Simulation summary

orthorhombic CoFeNiPd (Pmmm), uniaxially strained by +3% along [010] by GGA-PBE → net spin moment 1.41 Bohr magnetons per atom [expt.: unstrained Fe0.25Co0.25Ni0.25Pd0.25 (alloy, Fm-3m): saturation moment per atom = 1.458 μB (50 K, isothermal magnetization curve)]
beta-N4Si3, under biaxial strain of +1.5% in the (11-20) plane by MACE-MPA-0 (machine-learned potential) → E_strain 6.802 meV per atom, mean in-plane stress σ_∥ (positive = tensile) 6.723 GPa